Computed values

Within LDA, 3R-MoSe2 (R3m) is found to have a theoretical bandgap of 0.71 eV. As measured, MoSe2 (3-layer polytype, R3m) has an optical gap of 1.51 eV (nanostructure, 2 layers, photoluminescence).
ordered Cs₀.₅Rb₀.₅SrP (P4mm, No. 99) was studied in r²SCAN (remark: without LO-TO splitting), where its top zone-centre optical mode equals 203 cm^-1.
SnGeIn₂S₅ (R3m, No. 160) was studied in LDA, where its density of electronic states g(E) within roughly 0.2 eV on either side of the Fermi level equals 0.215 states/eV per atom.
Within r²SCAN, ordered Ta₀.₅Nb₀.₅Pd (P4mm, No. 99) is found to have a density of electronic states g(E) within roughly 0.2 eV on either side of the Fermi level of 0.644 states/eV per atom and an average vF of 4.128 10⁵ m/s.
AlGa₂PSb₂ (P3m1, No. 156) (biaxially strained by -1% in the (101̄0) plane) was studied in HSE06, where its average volume per atom equals 25.8 Å^3/atom.
Within PET-OMat-S (machine-learned potential), Sr₄TeSI₂ (P2/m, No. 10) is found to have an isotropic shear modulus μ (Hill approximation) of 14.65 GPa, a Young's modulus E in the Hill approximation of 36.84 GPa, a Voigt-Reuss-Hill Poisson ratio ν_VRH of 0.258, a vL (polycrystal) of 3.164 km s⁻¹, a speed of sound (shear waves, polycrystal) of 1.808 km s⁻¹ and a ΘD (elastic) of 182.2 K.
Within EAM (force field), Al₃CuTi₄ (P4/mmm, No. 123) is found to have a second-order elastic constant C44 of 35.75 GPa, a Voigt-Reuss-Hill Poisson ratio ν_VRH of 0.349, a vL (polycrystal) of 5.215 km s⁻¹, a speed of sound (shear waves, polycrystal) of 2.514 km s⁻¹ and a ΘD (elastic) of 329.2 K.
Within r²SCAN, BiAlO₂ (C2/m, No. 12) is found to have a density of electronic states g(E) within roughly 0.4 eV on either side of the Fermi level of 0.135 states/eV per atom and a highest Gamma-point phonon wavenumber of the calculated cell of 609.6 cm^-1.
Within r²SCAN, AgCu₅Si (P4/mmm, No. 123) is found to have an average volume per atom of 13.3 Å^3/atom.
Within PBEsol, InScLaN₃ (P2/m, No. 10) is found to have a bulk modulus B of 155 GPa.
Cd₂SrRb₂S₄ (C2/m, No. 12) (biaxially strained by +1% in the (001) plane) was studied in DD-RSH-CAM, where its theoretical lowest direct band-gap energy E_dir equals 3.582 eV.
MoF₃ (R3̄c, No. 167) was studied in evGW0@r2SCAN (remark: not the ground state), where its theoretical bandgap equals 5.09 eV.
Within LDA, Sn4Si3C (P3m1) (+2.25% biaxial strain in the (0001) plane, other dimensions held) is found to have a density of electronic states g(E) within roughly 0.2 eV on either side of the Fermi level of 0.142 states/eV per atom.
PtSrSeO₆ (P312, No. 149) was studied in MACE-MPA-0 (machine-learned potential), where its bulk modulus B equals 96 GPa.
Al₃GaN₃P (Amm2, No. 38) (P = 15 GPa) was studied in HSE06, where its theoretical lowest direct band-gap energy E_dir equals 0.295 eV.
Within r²SCAN, Bi2O2Te (I4/mmm) is found to have an average volume per atom of 20.3 Å^3/atom.
MnAgCuSiTe₄ (I4̄, No. 82) was studied in r²SCAN, where its maximum local spin moment equals 4.516 μ_B.
Within PBEsol+DMFT, Sn₄GaZnCo₆ (P6/mmm, No. 191) is found to have a maximum dynamically screened moment of a d shell in the paramagnetic state of 0.485 μ_B, an instantaneous d-shell moment (maximum over sites) of 1.420 μ_B and a quasiparticle mass enhancement of 1.878.
La₃Ge (Pm3̄m, No. 221) was studied in LDA, where its density of electronic states g(E) within roughly 0.2 eV on either side of the Fermi level equals 1.199 states/eV per atom, its isotropic shear modulus μ (Hill approximation) equals 29.09 GPa, its Young's modulus E in the Hill approximation equals 74.40 GPa, its second-order elastic constant C11 equals 83.13 GPa, its second-order elastic constant C12 equals 42.63 GPa and its second-order elastic constant C44 equals 37.08 GPa.
Al₃CuRh₂ (P4/mmm, No. 123) was studied in HSEsol, where its average volume per atom equals 12.9 Å^3/atom.
Within PBEsol, Al₃Co₄Ge (Pmmm, No. 47) is found to have an E_f of -0.51 eV/atom.
Within rVV10, ordered Cd₀.₇₅Hg₀.₂₅O (P2/m, No. 10) is found to have an average volume per atom of 14.0 Å^3/atom.
Within LDA, Sr₃Ba₃S₂Se₄ (Cm, No. 8) (remark: doubtful: it includes the strain energy of another functional's geometry) is found to have an E_f of -2.11 eV/atom.
Within optB88-vdW, TiAg₃F₇ (R3m, No. 160) is found to have an electron effective mass m* of 0.67 mₑ.